First-principles data

crystal & space group & case & expt. & theory & remark & result \\
\hline
HfTiO4 & Cmmm & - & - & WC & - & calculated lowest direct bandgap 2.244 eV \\
orthorhombic ordered AlP0.25Sb0.5As0.25 & Pmm2, orthorhombic & at a pressure of 4 GPa & - & DFT (LDA) & - & mean atomic volume 23 Å^3/atom \\
trigonal TaCo2Cu & P3m1, trigonal & - & - & MACE-MPA-0 (machine-learned potential) & - & E_form 0.2 eV atom⁻¹ \\
orthorhombic SnSi5 & Imm2, orthorhombic & - & - & vdW-DF-cx & - & calculated lowest direct bandgap 0.583 eV \\
Zn2SiO4 phase II & - & - & - & DFT-PBE & doubtful & hole conductivity effective mass (directional harmonic mean) 3.219 m_e \\
Ca3HfTiO7 & I4mm & - & - & DFT-PBEsol & - & mean atomic volume 13 Å^3/atom \\
PtGe2 & I4/mmm & - & PtGe2 (Pnnm): volume 17.39 Å³/atom (diffraction) & DFT-r2SCAN & - & mean atomic volume 17 Å^3/atom \\
monoclinic HfSnGe4Si2O16 & C2/m, monoclinic & - & - & mBJ & - & hole conductivity effective mass (directional harmonic mean) 1.797 m_e \\
cubic YLu3Ni4Sb4 & P-43m, cubic & at a pressure of 12 GPa & - & MACE-MPA-0 (machine-learned potential) & - & mean atomic volume 19 Å^3/atom \\
NiAg & R-3m & - & - & SevenNet-l3i5 (machine-learned potential) & - & mean atomic volume 15 Å^3/atom \\
CdSiCS & P3m1 & - & - & SevenNet-0 (machine-learned potential) & - & mean atomic volume 16 Å^3/atom \\
hexagonal Cs3NbAl2B3 & P-62m, hexagonal & in the Cs3NbAl2C3 lattice & - & optB88-vdW & - & D(E) averaged from about 0.2 eV below to about 0.2 eV above EF 0.938 states/eV per atom \\